{"compound": "monoclinic H2MnO2", "space_group": "C2/m", "system": "uniaxially strained by -1% along [100]", "method": "rev-vdW-DF2", "cell volume per atom [Å^3/atom]": 8.7, "expt.": "unstrained H2MnO2 (P-3m1): volume 8.20 Å³/atom (300 K, diffraction)"}
{"compound": "orthorhombic ordered NiGe0.5Si0.5", "space_group": "Pmc2_1", "system": "uniaxially strained by -3.6% along [100]", "method": "DFT (r2SCAN)", "remark": "doubtful: it includes the strain energy of another functional's geometry", "strain energy per atom [meV/atom]": 3.169}
{"compound": "CdH2O2", "system": "isolated sheet", "method": "MS2", "electron affinity [eV]": 1.98}
{"compound": "orthorhombic ordered Sn0.5Ge0.5O2", "space_group": "Cmmm", "system": "uniaxially strained by +2.4% along [010], zero transverse strain", "method": "rigid-ion Morse (force field)", "lowest zone-center optical phonon frequency (negative if imaginary) [cm^-1]": 149.3}
{"compound": "trigonal ordered WSe1.75Te0.25", "space_group": "P3m1", "system": "+3% (0001) biaxial strain", "method": "PBE+D3(BJ)", "a [angstrom]": 3.406, "lattice constant c [angstrom]": 25.53, "ρ_calc [g cm⁻³]": 9.166, "average nearest-neighbour interatomic distance [angstrom]": 2.573, "shortest W–X distance (X in the first shell) [angstrom]": 2.552, "d_max from W to its first coordination shell [angstrom]": 2.718}
{"compound": "monoclinic FeCd2AgTe4", "space_group": "Cm", "system": "+1% (001) biaxial strain", "method": "SevenNet-l3i5 (machine-learned potential)", "cell volume per atom [Å^3/atom]": 34.0}
{"compound": "trigonal InBP2", "space_group": "P3m1", "system": "in the unit cell of GaBP2", "method": "DFT (r2SCAN)", "DOS near E_F (about ±0.2 eV) [states/eV per atom]": 0.101}
{"compound": "rhombohedral ordered In0.2Ga0.8N", "space_group": "R3m", "method": "DFT-PBE", "cell volume per atom [Å^3/atom]": 12.6}
{"compound": "ZrTi3O8", "space_group": "P2", "system": "-1.6% uniaxial strain along [001]", "method": "HSE03", "theoretical minimum direct energy gap [eV]": 4.204}
{"compound": "10H-carborundum", "space_group": "P3m1", "system": "uniaxially strained by -2.4% along [0001]", "method": "DFT-PBEsol", "theoretical VBM–CBM gap [eV]": 1.74, "expt.": "unstrained SiC (4H, P63mc): band gap 3.23 eV (indirect)"}
{"compound": "orthorhombic RuOS", "space_group": "Pmn2_1", "system": "-1.6% (001) biaxial strain", "method": "DFT-PBEsol", "d_max from Ru to its first coordination shell [angstrom]": 2.270, "strain perpendicular to the (001) plane [%]": 1.478}
{"compound": "rhombohedral ordered IrSi0.25Ge0.75", "space_group": "R3", "method": "DFT (r2SCAN)", "C44 [GPa]": 71.66, "Hill-averaged Poisson ratio": 0.370, "polycrystalline P-wave velocity [km s⁻¹]": 4.632, "v_t (polycrystal) [km s⁻¹]": 2.103, "θ_D from the mean sound velocity [K]": 291.4}
{"compound": "As2Se3", "system": "sheet", "method": "RPBE+D3", "ionization potential (IP) [eV]": 5.07}
{"compound": "orthorhombic Ti2Cr2AgCuS8", "space_group": "Imm2", "system": "uniaxially strained by +3% along [100]", "method": "DFT-PBEsol", "cell volume per atom [Å^3/atom]": 17.7}
{"compound": "cubic metallic rhodium", "space_group": "Fm-3m", "method": "DFT-PBE", "DOS near E_F (about ±0.2 eV) [states/eV per atom]": 1.288, "mean Fermi velocity ⟨v_F⟩ [10⁵ m/s]": 6.142}
{"compound": "RbNiCl3", "space_group": "P63/mmc", "method": "hybrid DFT (HSE06)", "total magnetic moment per atom [μ_B/atom]": 0.40}
{"compound": "bcc vanadium metal", "system": "+1.5% (110) biaxial strain", "method": "DFT (r2SCAN)", "theoretical VBM–CBM gap [eV]": 0.00, "expt.": "unstrained V (Im-3m): band gap 0 eV (a metal, no gap)"}
{"compound": "orthorhombic Al3PAs2", "space_group": "Imm2", "method": "DFT (r2SCAN)", "cell volume per atom [Å^3/atom]": 22.1}
{"compound": "tetragonal NiCoBa2Se4", "space_group": "P4mm", "system": "in the unit cell of Ba2CoNiS4", "method": "DFT-PBEsol", "DOS near E_F (about ±0.2 eV) [states/eV per atom]": 0.516}
{"compound": "InP3O9", "space_group": "Cc", "system": "+0.8% biaxial strain in the (001) plane", "method": "PBE+D3(BJ)", "electron band mass [m_e]": 0.64}
{"compound": "orthorhombic BAlAsSb", "space_group": "Pmm2", "method": "DFT-PBE", "remark": "without LO-TO splitting", "highest Γ-point phonon frequency [cm^-1]": 545}
{"compound": "trigonal ZnSnMgO3", "space_group": "P3m1", "method": "DFT (r2SCAN)", "hole effective mass m_h* harmonically averaged over directions [m_e]": 4.008}
{"compound": "VOBrI", "system": "sheet, on the lattice of NbOBrI", "method": "hybrid DFT (HSE06)", "electron affinity [eV]": 4.34}
{"compound": "L10 PdPt", "space_group": "P4/mmm", "method": "rSCAN", "remark": "doubtful: it includes the strain energy of another functional's geometry", "ΔE relative to the R-3m configuration [meV/atom]": 7.628}
{"compound": "ZrSSe", "system": "isolated sheet", "method": "DFT-PBE", "average two-dimensional elastic modulus E_2D [N/m]": 67.02}
{"compound": "SnGe3Si2N8", "space_group": "Pm", "system": "-1.5% uniaxial strain along [100], other dimensions held", "method": "MACE-MPA-0 (machine-learned potential)", "strain energy per atom [meV/atom]": 1.983, "longitudinal stress in uniaxial tension (+) or compression (−) [GPa]": -3.396}
{"compound": "trigonal NiCuSe2", "space_group": "P3m1", "system": "+1% (0001) biaxial strain", "method": "DFT (LDA)", "theoretical VBM–CBM gap [eV]": 0.00}
{"compound": "CsCl-type PdMg", "method": "SevenNet-l3i5 (machine-learned potential)", "cell volume per atom [Å^3/atom]": 16.2, "expt.": "volume 15.19 Å³/atom (diffraction)"}
{"compound": "BaSrTi2O6", "space_group": "Fm-3m", "method": "DFT (r2SCAN)", "a [angstrom]": 7.915, "ρ_calc [g cm⁻³]": 5.582, "average nearest-neighbour interatomic distance [angstrom]": 2.143, "shortest Ba–X distance (X in the first shell) [angstrom]": 2.798, "d_max from Ba to its first coordination shell [angstrom]": 2.798}
{"compound": "hexagonal PtCoFe2", "space_group": "P-6m2", "method": "EAM (force field)", "B_0 [GPa]": 179}
{"compound": "rutile magnesium difluoride", "space_group": "P4_2/mnm", "method": "PBE+U", "electron band mass [m_e]": 0.53}
{"compound": "orthorhombic ordered Hf0.5Zr0.5N", "space_group": "Pmmn", "method": "DFT-PBEsol", "DOS near E_F (about ±0.4 eV) [states/eV per atom]": 0.253, "ΔE relative to the P-6m2 configuration [meV/atom]": -1.278}